Q: What does HSE06 give for InPt<sub>4</sub>Sc<sub>3</sub>(10-10) surface in R-3m, #166 (6.6 Å thick film)?
A: The calculated band-gap energy is 0.00 eV.

Q: What does LDA give for a (010) thin film of Cs<sub>2</sub>HOCl (~9 Å thick, indexed on the ordered crystal's axes, outermost Cs replaced by Rb)?
A: The ionisation energy is 4.83 eV.

Task: estimate the DD-RSH-CAM result for Zr replacing vanadium in tricalcium divanadate in C2/m, #12 (sublattice concentration 1/8) (remark: doubtful).
Answer: calculated max. energy gap near E<sub>F</sub> 4.168 eV
Measurements on undoped Ca3V2O8 (R3c) find an optical gap of 3.55 eV (powder, UV-vis diffuse reflectance onset).

Q: What does HISS give for Pt replacing Rh (site 2 of 3) in GaRh<sub>4</sub>La<sub>2</sub>As<sub>3</sub> in C222, #21 (sublattice concentration 1/12)?
A: The DOS near E<sub>F</sub> (about ±0.4 eV) is 0.423 states/eV per atom.

Q: What does OFR2 give for AuTa<sub>14</sub>S<sub>2</sub> in R-3, #148?
A: The DOS near E<sub>F</sub> (about ±0.4 eV) is 0.673 states/eV per atom.

Task: estimate the SevenNet-l3i5 (machine-learned potential) result for C replacing N (site 3 of 5) in AlGa<sub>5</sub>N<sub>5</sub>As in Cm, #8 (sublattice concentration 1/15).
Answer: substitution energy E<sub>sub</sub> 1.27 eV

Q: What does LDA give for Mo<sub>6</sub>V<sub>3</sub>Nb<sub>3</sub>Si<sub>4</sub> in P1, #1?
A: The DOS near E<sub>F</sub> (about ±0.4 eV) is 0.507 states/eV per atom.

Q: What does r2SCAN give for RuWTaTi(110) surface in P4mm, #99 (4.4 Å thick film)?
A: The E<sub>surf</sub> is 2.89 J m⁻².

Q: What does sX-LDA give for ordered ScSbS<sub>1.5</sub>Te<sub>1.5</sub> in Pm, #6?
A: The calculated band-gap energy is 0.41 eV.

Q: What does HISS give for ordered Mg<sub>0.25</sub>Hg<sub>0.75</sub>Se<sub>0.5</sub>Te<sub>0.5</sub> in Pmm2, #25?
A: The calculated max. energy gap near E<sub>F</sub> is 0.681 eV and the calculated energy gap between occupied and unoccupied states is 0.681 eV.

Q: What does BEEF-vdW give for Sn<sub>2</sub>InAg<sub>5</sub> in I4/mmm, #139?
A: The DOS near E<sub>F</sub> (about ±0.4 eV) is 0.326 states/eV per atom.

Q: What does HSE06+D3 give for Te replacing Hf in hafnium trisulphide in P2<sub>1</sub>/m, #11 (sublattice concentration 1/8)?
A: The calculated max. energy gap near E<sub>F</sub> is 1.954 eV and the calculated energy gap between occupied and unoccupied states is 1.954 eV.
In the lab, undoped HfS3 (ZrSe3 type, P21/m) shows an optical gap of 1.95 eV (diffuse reflectance spectroscopy).